DFT results

formula & symmetry & case & theory & remark & result & measured \\
\hline
trigonal Ge$_{5}$Si$_{2}$C & No. 156 & uniaxially strained by +3% along [11$\bar{2}$0], zero transverse strain & PBEsol & - & ⟨d$_{NN}$⟩ 2.269 angstrom; shortest C–neighbor distance in the first coordination shell 2.020 angstrom; longest C bond length in the first coordination shell 2.309 angstrom & - \\
WMoO6 & P21 & +2.4% biaxial strain in the (001) plane & PBEsol & without LO-TO splitting & highest optical phonon frequency at Γ 1014 cm⁻¹ & - \\
tetragonal KLiSe & No. 129 & [100] axis strained uniaxially by +0.8% & PBE+D4 & - & minimum optical phonon frequency ω$_{min}$ at the Γ point (imaginary modes negative) 91.20 cm⁻¹; direction-averaged optical dielectric constant 4.049; direction-averaged n(0) 2.012 & - \\
Cu2Ag5In3 & Pm & - & PBE & - & lattice parameter a 6.648 angstrom; b lattice parameter 3.136 angstrom; lattice constant c 9.391 angstrom; ρ 8.739 g cm⁻³; ⟨d$_{NN}$⟩ 2.760 angstrom; conventional unit-cell parameter β 101.2 ° & - \\
trigonal Ge$_{2}$SiC & No. 156 & (0001) biaxial strain, ε = +1.5% & PBE & - & average volume per atom 17.4 Å³ per atom & - \\
trigonal CoIr$_{3}$Ni$_{2}$Si$_{3}$ & No. 156 & - & MACE-MPA-0 (machine-learned potential) & - & c$_{11}$ 273.4 GPa; c$_{12}$ 210.3 GPa; c$_{13}$ 160.2 GPa; c$_{33}$ 226.1 GPa; c$_{44}$ -39.21 GPa & - \\
monoclinic Cr$_{2}$TiS$_{4}$ & No. 12 & [001] axis strained uniaxially by -1% & HSE06 & - & magnetic moment 0.86 Bohr magnetons per atom & - \\
hexagonal niobium monophosphide & No. 187 & under 2.5 GPa & WC & - & electronic density of states near the Fermi level (within about 0.2 eV) 0.247 states/eV per atom; ⟨v$_{F}$⟩ 3.243 10⁵ m/s & - \\
monoclinic PtCu$_{5}$ & No. 10 & in the PtNi$_{5}$ lattice & LDA (VWN) & - & electronic density of states near the Fermi level (within about 0.2 eV) 0.334 states/eV per atom & - \\
rhombohedral Ge$_{2}$BiSbTe$_{5}$ & No. 160 & - & HSE06 & - & calculated direct gap E$_{g}$,dir 0.493 eV & - \\
cubic Ti$_{4}$C$_{3}$N & No. 221 & [001] axis strained uniaxially by +3% & GFN1-xTB (tight binding) & - & average volume per atom 9.8 Å³ per atom & - \\
orthorhombic MoPtNi & No. 44 & - & PBEsol & - & average volume per atom 13.5 Å³ per atom & - \\
tetragonal HgInGaTe$_{4}$ & No. 82 & (001) biaxial strain, ε = +1.5% & PET-OMAD-S (machine-learned potential) & - & average volume per atom 33.7 Å³ per atom & - \\
rhombohedral Mo$_{4}$Se$_{3}$ & No. 166 & - & optB88-vdW & - & calculated band gap 0.00 eV & - \\
HfWGa6 & C2/m & - & WC & - & calculated band gap 0.00 eV & - \\
trigonal Cu$_{2}$InGaO$_{4}$ & No. 164 & [0001] axis strained uniaxially by +1% & GW (G₀W₀@PBE) & - & calculated band gap 1.54 eV & - \\
rhombohedral Li$_{2}$TaNbO$_{6}$ & No. 148 & (0001) biaxial strain, ε = +1% & PBEsol & - & strain component in the direction normal to (0001) -0.715 % & - \\
NaCl-type silver monochloride & - & (110) biaxial strain, ε = +3% & GFN1-xTB (tight binding) & - & average volume per atom 22.0 Å³ per atom & unstrained AgCl (Fm-3m): volume = 21.33 Å³/atom (diffraction) \\
orthorhombic Fe$_{6}$Co$_{5}$Ni & No. 47 & [010], [100] shear strain component = +1.5% & PBEsol & - & ⟨d$_{NN}$⟩ 2.408 angstrom; shortest Co–neighbor distance in the first coordination shell 2.404 angstrom; longest Co bond length in the first coordination shell 2.441 angstrom & - \\
Ca2ScNbO6 & P4/mmm & at 3 GPa & vdW-DF & - & calculated direct gap E$_{g}$,dir 1.290 eV & - \\
Sn3S5Se & P3m1 & -2.25% biaxial strain in the (0001) plane & r²SCAN+D3(BJ) & - & electron effective mass m* 0.38 m_0 & - \\
orthorhombic ytterbium(II) hydride & - & [100] axis strained uniaxially by -2% & PBEsol & doubtful & lattice parameter a 5.514 angstrom; b lattice parameter 3.501 angstrom & YbH2 (Pnma): a = 5.871, b = 3.561, c = 6.763 Å (diffraction, on the paper's own axes) \\
BaCu2As2 & I4/mmm & - & PBE & - & ρ 6.544 g cm⁻³; ⟨d$_{NN}$⟩ 2.676 angstrom; lattice parameter a 4.271 angstrom; lattice constant c 11.52 angstrom; Cu-site bond length averaged over the 8 nearest neighbours 2.756 angstrom & a = 4.446, c = 10.07 Å \\
trigonal Ga$_{3}$Al$_{3}$N$_{5}$Sb & No. 156 & - & PBE & - & enthalpy of formation -0.62 eV/atom & - \\
cubic Sr$_{2}$GaVO$_{6}$ & No. 225 & - & PBEsol & - & arithmetic mean of the Voigt and Reuss shear moduli 102.2 GPa; Young's modulus (Voigt–Reuss–Hill average) 257.4 GPa; c$_{11}$ 292.5 GPa; c$_{12}$ 120.8 GPa; c$_{44}$ 114.9 GPa & - \\
tetragonal TiAgAl$_{2}$ & No. 123 & - & EAM (force field) & doubtful: it relaxed to a cell whose proportions differ from the given one's by over 8% & average volume per atom 17.3 Å³ per atom & - \\
cubic perovskite yttrium monoaluminate & No. 221 & - & PBEsol & - & c$_{44}$ 153.0 GPa; Poisson's ratio (Hill) 0.221; polycrystalline P-wave velocity 8.694 km/s; isotropic aggregate V$_{S}$ 5.202 km/s; Θ$_{D}$ (elastic) 797.1 K & YAlO3 (perovskite structure, Pnma): longitudinal speed of sound = 8.12 km/s (polycrystal), transverse speed of sound = 4.57 km/s (polycrystal) \\
LaCrTeO6 & P-31c & +0.75% uniaxial strain along [11-20] & PBEsol & - & magnetic moment 0.33 Bohr magnetons per atom & - \\
tetragonal TiWRuAl$_{2}$ & No. 107 & [100] axis strained uniaxially by +2% & MACE-MPA-0 (machine-learned potential) & - & E$_{strained}$ − E$_{unstrained}$ 3.454 meV atom⁻¹; uniaxial stress (+ tensile, − compressive) 3.681 GPa & - \\
tetragonal Ba$_{2}$TiZrO$_{6}$ & No. 123 & - & CHGNet 0.3.0 (machine-learned potential) & - & average volume per atom 14.3 Å³ per atom & - \\
Pb2HfTiO6 & I4mm & at 7.5 GPa & rev-vdW-DF2 & doubtful & direction-averaged hole mass m$_{h}$ (harmonic mean) 0.436 m_0 & - \\
rhombohedral HgZnSSe & No. 160 & - & RPBE & - & bulk modulus 56 GPa & - \\